DFT results

r²SCAN gives intermetallic ZrVFe [#74] an elastic stiffness C44 of 64.6 GPa, an elastic stiffness C55 of 71.4 GPa and an elastic stiffness C66 of 59.8 GPa.

r2SCAN with spin–orbit coupling gives LiYb2Cl5 (lithium ytterbium chloride) [#15] a valence-band spin splitting of 0.00 meV, a linear spin-splitting coefficient for holes of 0.00 eV Å, a conduction-band spin splitting of 0.00 meV and a conduction-band spin-splitting constant α of 0.00 eV Å.

r²SCAN predicts that CaV2O6 (calcium vanadium oxide) [#162] has a B_0 of 122 GPa. When CaV2O6 (C2/m) is measured, the bulk modulus is 49.1 GPa (powder, high-pressure synchrotron X-ray diffraction).

r2SCAN+U+rVV10 predicts that CsMn2SnCl8 [P-3] has a closest Mn–Cl contact distance of 2.29 Å, a closest Sn–Cl contact distance of 2.62 Å and a closest Cs–Cl contact distance of 3.72 Å.

r2SCAN+rVV10 predicts that Rb6InAs3 (rubidium indium arsenide) [#11] has an average QTAIM charge of Rb of 0.71 e, an average QTAIM charge of In of 0.40 e and an average QTAIM charge of As of -1.56 e.

HSE06 predicts that ZnIn2Cl2F2 [#12] has a calculated smallest direct gap of 2.18 eV and a calculated E_g^SOC of 2.07 eV.

r2SCAN+rVV10 predicts that RbK2YCl6 (rubidium potassium yttrium chloride) [#146] has an energy above the convex hull of 45 meV atom⁻¹, a crystal binding energy relative to isolated atoms of 3.96 eV/atom and a volumetric mass density of 2.33 g/cm3.

r²SCAN predicts that intermetallic La3Ni7Al2 [#166] has a 3p-projected electron count per Al site in the occupied bands of 2.3 and an Al 3p-band center vs. E_F (occupied states) of -3.37 eV.

r²SCAN predicts that ordered Nb3In0.25Al0.75 [#47] has a principal EFG component V_zz at the In site of -1.32 ×10²¹ V/m², a (V_xx − V_yy)/V_zz at the In site of 0.84, a magnitude of e²qQ/h at the In site of 24.7 MHz and an In NQR frequency ν_NQR (highest line) of 3.88 MHz.

r2SCAN+U+rVV10 gives C2H9Cl2NNiO4 [#4] an average volume per atom of 9.5 Å3/atom. In experiments on it, the volume is 9.82 Å³/atom (293 K, diffraction).

r²SCAN gives intermetallic VAl [#65] a d(log moment)/d(log volume) of 3.11 and a bulk modulus (K) of 111 GPa.

r²SCAN gives ordered Zr2Sn0.5Si0.5C [#187] a ħω_p of 3.95 eV, an RMS Fermi velocity of 5.61 ×10⁵ m/s, an interconnect figure of merit ρλ of 19.1 ×10⁻¹⁶ Ω m², a lowest plasma frequency ω_p of 2.16 eV, a highest plasma frequency ω_p in any direction of 4.59 eV and a resistivity–mean free path product along the best axis of 14.7 ×10⁻¹⁶ Ω m².